Simulation summary

TiW [Imma], lattice parameters set to TiV values
functional: DFT (PBEsol)
density of states within about 0.2 eV of the Fermi energy: 1.115 states/eV per atom
⟨vF⟩: 3.995 10⁵ m/s
direction-averaged Drude plasma frequency: 6.201 eV
ρ × λ (directional average): 6.143 10⁻¹⁶ Ω m²

ordered In0.75Al0.25P [P3m1]
functional: HSE06 hybrid DFT
average volume per atom: 24.3 Å^3/atom

NbPtAl [F-43m]
functional: PET-MAD-S 1.6 (machine-learned potential)
isotropic shear modulus μ (Hill approximation): 64.98 GPa
polycrystalline Young's modulus (Hill): 172.0 GPa
single-crystal elastic constant C11: 233.0 GPa
single-crystal elastic constant C12: 127.1 GPa
single-crystal elastic constant C44: 74.50 GPa
isotropic Poisson ratio (VRH): 0.324

AlCu [P6/mmm], under uniaxial strain of +2.4% in the [1-100] direction
functional: HSE06 hybrid DFT
lowest optical-branch frequency at the BZ center (negative for an imaginary mode): 74.23 1/cm

Cd2MgSeTe2 [Imm2]
functional: r2SCAN meta-GGA
harmonic average of the effective mass of holes over crystal directions: 0.312 m0
isotropic shear modulus μ (Hill approximation): 14.76 GPa
polycrystalline Young's modulus (Hill): 39.73 GPa
isotropic Poisson ratio (VRH): 0.346
polycrystalline P-wave velocity: 3.538 km/s

HfTaWMo [Cmm2], lattice parameters set to TiTaWMo values
functional: PBEsol+DMFT
largest paramagnetic-state d-shell local moment at long times: 0.068 Bohr magnetons
largest unscreened (instantaneous) d-shell local moment: 1.737 Bohr magnetons
ratio of the quasiparticle effective mass to the band mass: 1.022

ordered Cd0.875Zn0.125Se [P3m1]
functional: r2SCAN meta-GGA
conduction-band effective mass: 0.10 m0

InAl2P2As [I-4m2], under uniaxial strain of -3.6% in the [110] direction
functional: PET-OMAD-S (machine-learned potential)
strain energy per atom: 5.319 meV atom⁻¹
axial stress under uniaxial loading (tensile positive): -1.996 GPa

RbK4AuBi2 [R-3m]
functional: r2SCAN meta-GGA
density ρ: 4.526 g cm⁻³
mean nearest-neighbor separation: 3.301 Å
a-axis lattice constant: 6.059 Å
length of lattice vector c: 29.66 Å
first-shell ⟨d⟩ at the Bi site: 2.732 Å

ordered GaTeBr0.5I0.5 [Cm], lattice parameters set to Al2Te2BrI values
functional: rVV10
remark: without LO-TO splitting
top zone-centre optical mode: 258 1/cm

Pb2SnCl6 [R-3m]
functional: rVV10
compression modulus: 21 GPa

ordered In0.5Ga0.5As0.25P0.5Sb0.25 [P2], (100) biaxial strain, ε = +1%
functional: DFT (PBEsol)
remark: without LO-TO splitting
top zone-centre optical mode: 306 1/cm

TiV2C2 [R-3m]
functional: OFR2
formation energy: -0.77 eV atom⁻¹

vacancy-ordered double perovskite Cs2TeI6
functional: r²SCAN50
theoretical direct gap Eg,dir: 4.122 eV

CaMgS2 [Cmcm]
functional: DFT (PBEsol)
average volume per atom: 21.8 Å^3/atom

Na2Rh [Fm-3m], at 3 GPa
functional: DFT (PBEsol)
lowest optical-branch frequency at the BZ center (negative for an imaginary mode): 178.8 1/cm

SiO2 [C2221], +3% uniaxial strain along [001]
functional: DFT (PBEsol)
remark: without LO-TO splitting
top zone-centre optical mode: 1229 1/cm
experimental value: unstrained SiO2 (P42/mnm): highest zone-centre phonon = 966.2 cm⁻¹ (Raman)

L21 MnCo2Sn
functional: HSE06 hybrid DFT
remark: doubtful; without LO-TO splitting
top zone-centre optical mode: 226 1/cm

Ag2InAlS2Se2 [P1]
functional: rev-vdW-DF2
theoretical energy band gap: 0.69 eV

RhIn2 [Cmc21]
functional: MACE-MPA-0 (machine-learned potential)
remark: without LO-TO splitting
top zone-centre optical mode: 195 1/cm

RbO2Cl [Cmcm]
functional: r²SCANh
theoretical energy band gap: 3.85 eV

ordered Mg0.8Zn0.2Se [I4/m]
functional: r²SCAN+D3(BJ)
conduction-band effective mass: 0.34 m0

ScMnNiPt [F-43m], lattice parameters set to ScMnRhPt values
functional: WC
net magnetization: 1.12 μB per atom

Mo5PtAl2 [P-4m2]
functional: DFT-LDA
density of states within about 0.2 eV of the Fermi energy: 0.751 states/eV per atom